DFT results

BiNbO4 (bismuth niobate) [I-4m2, No. 119], pressurized to 5 GPa by vdW-DF-C09 → volume 15 Å³/atom; vs experimental value: BiNbO4 (P-1) at ambient pressure: volume = 13.55 Å³/atom (diffraction)
Pd3P2S8 (palladium thiophosphate) [P-3m1, No. 164], -1.5% biaxial strain parallel to (0001), zero out-of-plane strain by PBE+D3(BJ) → mean distance to the nearest neighbour 2.110 Å, shortest distance from P to its first shell of neighbours 1.914 Å, longest distance from P to its first shell of neighbours 2.122 Å
MgCdS2 [P3m1, No. 156] by RPBE → volume 25 Å³/atom
SnGe [P63mc, No. 186] by PBEsol+D3(BJ) (remark: doubtful: it includes the strain energy of another functional's geometry) → energy relative to the zinc blende structure 15.89 meV/atom
YSi (yttrium monosilicide) [Pm-3m, No. 221] by r²SCAN (remark: doubtful: it includes the strain energy of another functional's geometry) → formation energy -0.4 eV/atom; vs experimental value: YSi (Cmcm): formation enthalpy = -135 kJ/mol (298 K)
ilmenite-type zinc metastannate [R-3, No. 148] by GLLB-SC → mean electron effective mass 0.25 m_e
Ga3AlN4 [P3m1, No. 156], ε_biax = +1% in the (0001) plane by GGA-PBEsol → mean electron effective mass 0.21 m_e
NaLiAl2O4 [Pc], +2% biaxial strain in the (100) plane by MACE-MPA-0 (machine-learned potential) → energy relative to the unstrained cell 2.962 meV/atom, mean in-plane stress, positive in tension 1.679 GPa
MnCoPdNi [Pmmm, No. 47], ε_biax = -0.5% in the (001) plane by GGA-PBEsol → lattice constant a 3.583 Å, lattice constant b 3.598 Å, lattice constant c 3.693 Å, density 9.729 g/cm³, mean distance to the nearest neighbour 2.539 Å, shortest distance from Co to its first shell of neighbours 2.539 Å
Au2CoSn [P-6m2, No. 187] by GGA-PBE (remark: not the ground state) → density of states within about 0.2 eV of the Fermi level 1.001 states/eV per atom, mean Fermi velocity 2.831 10⁵ m/s, spin polarisation near the Fermi level -64.69 %, largest spin moment on one atom 1.924 μB
corundum (aluminum oxide) by PET-MAD-S 1.6 (machine-learned potential) → volume 9 Å³/atom; vs experimental value: volume = 8.47 Å³/atom (300 K, diffraction)
V2MoP12 [C2/c] by GGA-PBE → formation energy -0.3 eV/atom
TlBiS2 (thallium bismuth sulfide) [R-3m, No. 166] by HSE06@PBE → computed smallest direct gap 0.905 eV; vs experimental value: band gap = 0.4 eV
alpha-lead(II) oxide [P4/nmm, No. 129], ε_biax = -1% in the (001) plane by r2SCAN+D3(BJ) → volume 20 Å³/atom; vs experimental value: unstrained PbO (P4/nmm): volume = 19.63 Å³/atom (78 K, diffraction)
Pb2SbVO6 [Pmm2, No. 25], under uniaxial strain of +1% in the [010] direction by GGA-PBEsol → net magnetic moment 0.1 μB/atom
InGaNSb [R3m, No. 160], ε_biax = -1% in the (0001) plane by GGA-PBEsol → volume 21 Å³/atom
ZnSe (zinc selenide) by GGA-PBEsol (remark: doubtful) → mean electronic relative permittivity 7.424, long-wavelength refractive index (mean over directions) 2.725; vs experimental value: electronic permittivity = 5.9, refractive index = 2.44 (in the infrared)
Sn4Se5S3 [Cm, No. 8], Cm ordering, 50% unlike pairs by optB88-vdW (remark: doubtful: it includes the strain energy of another functional's geometry) → energy relative to the Cm order with 58% unlike pairs -0.686 meV/atom
GeSi5N8 [I-4, No. 82] by GFN1-xTB (tight binding) → lowest optical phonon at the zone centre (negative if imaginary) 187.2 cm⁻¹
Li2LuCl5 [I4/m, No. 87], under uniaxial strain of -1.5% in the [110] direction by LDA → volume 21 Å³/atom
RuBC [P-6m2] by GGA-PBE → net magnetic moment 0.3 μB/atom
GeSi3C3Sn [Pm], -0.75% uniaxial strain along [001] by r²SCAN → density of states within about 0.4 eV of the Fermi level 0.060 states/eV per atom, energy relative to the unstrained cell 0.759 meV/atom, uniaxial stress, positive in tension -2.357 GPa
MoSSe, free-standing 2D crystal, biaxial in-plane strain ε = -1% by HSE06@PBE (remark: doubtful) → ionization energy 5.5 eV
Ge2PtS3Se3, free-standing 2D crystal, lattice fixed to that of Sn2PtS3Se3 by GGA-PBE → hole mass (harmonic mean over directions) 0.485 m_e